Calculated properties

* RbCa4AsO3 (P-6m2), -1.6% uniaxial strain along [0001]: AM05 computed Eg (direct) 1.789 eV
* orthorhombic SiO2 (silica) (C2221, No. 20), -2% equibiaxial strain in (001): PBE E(ε) − E(0) 2.550 meV per atom, average in-plane stress (σxx + σyy)/2 (tensile > 0) -1.385 GPa
* tetragonal barium indium oxide (Ba3In2O6) (I4/mmm, No. 139), biaxially strained by -2.4% in the (100) plane, cell otherwise fixed: PBE harmonic average of the effective mass of holes over crystal directions 0.945 m_0, E(ε) − E(0) 12.83 meV per atom, average in-plane stress (σxx + σyy)/2 (tensile > 0) -5.112 GPa
* tetragonal FeCu3 intermetallic (P4/mmm, No. 123), -1.2% equibiaxial strain in (001): PET-OMat-S (machine-learned potential) cell volume per atom 12 Å³/atom
* trigonal CdGe2O5Sn (P3m1, No. 156): HSE06 computed band-gap energy 0.0 eV
* tetragonal zinc copper oxide (ZnCuO2) (P4mm, No. 99): rev-vdW-DF2 density ρ 5.528 g/cm3, average nearest-neighbor distance 1.969 Å, a 3.870 Å, cell parameter along the c axis 3.227 Å, mean distance between the copper site and the 4 closest atoms 1.953 Å
* spinel cadmium indate (Fd-3m, No. 227): PBEsol me* 0.14 m_0
* hexagonal CFKO3Sr (P-6m2, No. 187), ε_[0001] = -0.75%, uniaxial: PBE cell volume per atom 17 Å³/atom; vs lab value: unstrained CFKO3Sr (P-6m2): volume 16.07 Å³/atom (293 K, diffraction)
* rhombohedral magnesium titanium tin oxide (Mg2TiSnO6) (R3, No. 146): rigid-ion Morse (force field) isotropic shear modulus μ (Hill approximation) 73.76 GPa, VRH-averaged elastic modulus E 191.2 GPa, elastic constant C11 305.0 GPa, elastic constant C12 121.5 GPa, elastic constant C13 82.00 GPa, elastic constant C33 241.3 GPa
* Ba3SrZr2Nb2O12 (I4mm), +1% uniaxial strain along [001]: PBEsol average DOS within approximately ±0.4 eV of the Fermi level 0.200 states/eV per atom, E(ε) − E(0) 1.274 meV per atom, uniaxial normal stress (compression negative) 2.848 GPa
* GaB2N3 (Fmm2): r2SCAN+rVV10 cell volume per atom 10 Å³/atom
* monoclinic Al4SSeTe2 (Pm, No. 6), biaxially strained by +1% in the (100) plane, cell otherwise fixed: PBE E(ε) − E(0) 1.220 meV per atom, average in-plane stress (σxx + σyy)/2 (tensile > 0) 0.705 GPa, harmonic average of the effective mass of holes over crystal directions 1.560 m_0
* GeBiInTe4, sheet, +2.4% uniaxial strain along a shortest lattice vector: PBE (remark: doubtful) work function Φ 5.2 eV
* rhombohedral indium aluminum antimonide (InAlSb2) (R3m, No. 160): revTPSS (remark: doubtful: it includes the strain energy of another functional's geometry) energy per atom referenced to the F-43m atomic arrangement -0.007 meV per atom
* VPt3Te8 (P2/m): LDA average DOS within approximately ±0.4 eV of the Fermi level 0.509 states/eV per atom, spin polarisation of the electronic states near the Fermi level 35.22 %, largest local spin magnetic moment μ_spin 1.676 Bohr magnetons
* TaSi3C2Ge2 (Cm): PBE average DOS within approximately ±0.2 eV of the Fermi level 0.190 states/eV per atom